When CsTm2Cu3Se5 [Cmcm, No. 63] is calculated with r2SCAN meta-GGA, the cell volume per atom is 23.2 Å^3/atom. Measurements on it find a volume of 23.43 Å³/atom (diffraction).
When Na3Tm2BiSe6 [C2/m, No. 12] is calculated with r²SCAN+rVV10, the cell volume per atom is 25.1 Å^3/atom.
When rhombohedral KNbO3 [R3m] is calculated with r2SCAN meta-GGA, the cell volume per atom is 13.0 Å^3/atom. Experiment gives KNbO3 (P4mm) a volume of 12.98 Å³/atom (diffraction).
We ran r2SCAN meta-GGA on ErPdGe [Imm2] and found that its cell volume per atom is 18.9 Å^3/atom.
We ran r2SCAN meta-GGA on KFeZrS3 [Cmcm, No. 63] and found that its cell volume per atom is 21.9 Å^3/atom.
We ran r2SCAN meta-GGA on HoPt2Si2 [P4/nmm, No. 129] and found that its cell volume per atom is 17.0 Å^3/atom.
We ran r²SCAN+rVV10 on RbNa2HfCl8 [P2/m, No. 10] and found that its cell volume per atom is 27.6 Å^3/atom.
When Y4N2Te3 [P21/c] is calculated with r²SCAN+rVV10, the cell volume per atom is 25.8 Å^3/atom.
When C21H12F3NO3 [P-1, No. 2] is calculated with r²SCAN+rVV10, the cell volume per atom is 9.8 Å^3/atom.
We ran r2SCAN meta-GGA on K2OsO2Cl4 [I4/mmm, No. 139] and found that its cell volume per atom is 23.7 Å^3/atom. Experimentally, K2OsO2Cl4 (I4/mmm) has a volume of 23.76 Å³/atom (diffraction).
We ran r2SCAN meta-GGA on Ta2GaSb3 [P-4m2, No. 115] and found that its cell volume per atom is 20.4 Å^3/atom.
We ran r2SCAN meta-GGA on Ti4VGa3 [I4/mmm, No. 139] and found that its cell volume per atom is 15.3 Å^3/atom.
When Ca3HgI8 [R-3m, No. 166] is calculated with r²SCAN+rVV10, the cell volume per atom is 39.4 Å^3/atom.
When YAlGe [I4/mmm] is calculated with r2SCAN meta-GGA, the cell volume per atom is 20.3 Å^3/atom. Measurements on YAlGe (Cmcm) find a volume of 20.31 Å³/atom (diffraction).
We ran r²SCAN+rVV10 on SrGe2As2 [R-3m] and found that its cell volume per atom is 23.7 Å^3/atom.
We ran r²SCAN+rVV10 on Ca2La4Bi3N2 [I4/mmm, No. 139] and found that its cell volume per atom is 29.1 Å^3/atom.
We ran r²SCAN+U+rVV10 on KCuBr3 [P21/c, No. 14] and found that its cell volume per atom is 27.2 Å^3/atom.
We ran r²SCAN+rVV10 on RaCaI4 [P2/c, No. 13] and found that its cell volume per atom is 45.0 Å^3/atom.
We ran r2SCAN meta-GGA on SrPdZn11 [C2/m, No. 12] and found that its cell volume per atom is 16.0 Å^3/atom.
When Fe3NiPt12 [P4/mmm] is calculated with r2SCAN meta-GGA, the cell volume per atom is 14.6 Å^3/atom.
When TlCeP2Se6 [P21/c, No. 14] is calculated with r²SCAN+rVV10, the cell volume per atom is 26.6 Å^3/atom.
We ran r2SCAN meta-GGA on Ta6MnAl6 [R-3m, No. 166] and found that its cell volume per atom is 15.9 Å^3/atom.
We ran r2SCAN meta-GGA on ordered Cs0.5Na0.5Au [Pnma, No. 62] and found that its cell volume per atom is 32.2 Å^3/atom.
We ran r²SCAN+U on SrCr3(P2O7)2 [P21/c] and found that its cell volume per atom is 12.4 Å^3/atom.